## NbAsP [C2/m], (100) surface, 12.1 Å film
DFT (PBEsol) results
work function: 4.7 eV

## rhombohedral YInN₂ [R-3m], point defect S_N, sublattice concentration 1/14
DFT (PBEsol) results
computed widest gap near the Fermi level: 1.654 eV
computed gap between filled and empty levels: 0.000 eV

## trigonal ordered In₀.₅Ga₀.₅Se [P3m1]
PBEsol+D3 results
remark: doubtful: it includes the strain energy of another functional's geometry
formation energy: -0.5 eV per atom

## Nb(110) surface, 9.4 Å thin film
DFT (PBEsol) results
density of states within about 0.2 eV of the Fermi level: 1.349 states/eV per atom

## LaYN2 [P4/mmm]
PET-OMat-S (machine-learned potential) results
volume: 17 Å³ per atom

## trigonal ordered Mg₀.₅Cd₀.₅Te(11-20) surface [P3m1], 6.9 Å thin film
DFT-LDA results
computed band gap: 2.0 eV

## HfTiO4 [P21212], (010) surface, 5.1 Å film
rSCAN results
electron affinity: 3.8 eV

## trigonal WSSe [P-3m1], point defect V_Se×, simulation box of 24 atoms
PBE+D3(BJ) results
mean outward shift of the defect site's first shell of neighbours: -0.067 Å
largest shift of a host atom: 0.083 Å

## trigonal In₂GaPAs₂ [P3m1]
DFT (PBE) results
remark: without LO-TO splitting
highest zone-center phonon: 324 cm⁻¹

## orthorhombic GeS [Pnma], I substituting for S, 1 in 16
r2SCAN+rVV10 results
substitution energy: 1.5 eV

## trigonal ordered CdS₀.₅Se₀.₅ [P3m1]
DFT-LDA results
remark: doubtful: it includes the strain energy of another functional's geometry
formation energy: -0.6 eV per atom

## rhombohedral CrCl₃
HSE06 hybrid DFT results
computed widest gap near the Fermi level: 3.971 eV
computed gap between filled and empty levels: 3.971 eV
largest spin moment on one atom: 2.996 μB
lab value: optical gap = 1.76 eV (single crystal, low-temperature absorbance), ordered moment = 2.86 μB (single crystal, for Cr, 5.5 K, single-crystal neutron diffraction)

## trigonal RuCoNiGe₆ [P3m1], point defect In_Ge (next to 1 Co, 6 Ge and 3 Ru), sublattice concentration 1/24
optB88-vdW results
remark: doubtful: it includes the strain energy of another functional's geometry
substitution energy: -0.1 eV

## AuCuSn₂, (10-10)-oriented film, thickness ≈ 8 Å, Sb substituted for the outermost Sn
DFT (PBE) results
work function: 4.9 eV

## graphite (C) [P6₃/mmc], point defect N_C (site 1 of 2), dopant: N, 2.08%
rev-vdW-DF2 results
lattice constant a: 2.463 Å
lattice constant c: 6.570 Å
mean distance from the doped site to its 3 nearest neighbours: 1.409 Å
change in volume per atom: -1.275 %

## tetragonal LaCuOSe(100) surface [P4/nmm], 8.0 Å thin film
PBE+D4+U results
remark: doubtful: it includes the strain energy of another functional's geometry
surface energy: 1.0 J/m²

## tetragonal MgMn₃Te₄ [P-4m2]
DFT (PBEsol) results
computed widest gap near the Fermi level: 1.183 eV
computed gap between filled and empty levels: 1.183 eV

## monoclinic Cd₁₂Se₉Te₂S [Cm]
PET-OMat-S (machine-learned potential) results
formation energy: -0.6 eV per atom

## BaSi2 [P6/mmm], neutral Ba vacancy, 36-atom cell, Ba-rich
PET-OMat-S (machine-learned potential) results
formation energy: 2.6 eV

## gray Se
PBE0@PBE results
computed widest gap near the Fermi level: 2.196 eV
computed gap between filled and empty levels: 2.196 eV
lab value: band gap = 1.8 eV (grey (trigonal))

## monoclinic ordered Sn₀.₂Ge₀.₈ [C2/m], point defect Hᵢ×, simulation box of 30 atoms
DFT (PBEsol) results
remark: doubtful
density of states within about 0.4 eV of the Fermi level: 0.141 states/eV per atom

## alpha-SnO, two-dimensional structure, 1-layer-thick film
rev-vdW-DF2 results
cleavage energy: 0.4 J/m²

## monoclinic ordered BiI₀.₇₅Br₀.₂₅ [Cm], point defect Pb_Bi (site 3 of 4), sublattice concentration 1/12
PBE+D3(BJ) results
lattice constant a: 14.37 Å
lattice constant b: 4.365 Å
lattice constant c: 10.43 Å
mean distance from the doped site to its 5 nearest neighbours: 3.195 Å
change in volume per atom: -0.198 %

## orthorhombic Fe₄O₃F₅ [Amm2], point defect V_O× (site 2 of 3), simulation box of 24 atoms
DFT (PBE) results
mean outward shift of the defect site's first shell of neighbours: 0.303 Å
largest shift of a host atom: 0.378 Å

## orthorhombic CoSbO₄(110) surface [Imma], 6.3 Å thin film
PBE+rVV10L results
electron affinity: 5.2 eV

## trigonal SnGe₂SeTe₂ [P3m1]
LDA+SOC results
remark: doubtful: it includes the strain energy of another functional's geometry
formation energy: -0.2 eV per atom

## ScAl5N6 [Cm]
HSE06 hybrid DFT results
computed widest gap near the Fermi level: 5.186 eV
computed gap between filled and empty levels: 5.186 eV

## trigonal GaInAsSb(11-20) surface [P3m1], 6.6 Å thin film
DFT (PBE) results
ionization energy: 5.0 eV

## monoclinic Hf₂CN [C2], point defect S_C (site 3 of 3), sublattice concentration 1/9
DFT (PBE) results
density of states within about 0.4 eV of the Fermi level: 0.227 states/eV per atom

## Cu3Ni3SeS5 [P3m1]
DFT (PBEsol) results
density: 5.342 g/cm³
mean distance to the nearest neighbour: 2.200 Å
lattice constant a: 3.616 Å
lattice constant c: 16.63 Å
mean distance from S to its 4 nearest neighbours: 2.206 Å
mean distance from Se to its 4 nearest neighbours: 2.288 Å

## C15 HfFe₂ [Fd-3m], point defect V_Hf×, simulation box of 24 atoms
SCAN results
density of states within about 0.4 eV of the Fermi level: 0.695 states/eV per atom
spin polarisation near the Fermi level: -28.55 %
net spin moment of the cell: 29.03 μB
largest spin moment on one atom: 2.392 μB

## monoclinic Sc₅Al₂N₇ [C2/m], point defect V_Sc× (site 2 of 3), simulation box of 42 atoms
DFT (PBEsol) results
remark: doubtful
net spin moment of the cell: 0.437 μB
largest spin moment on one atom: 0.056 μB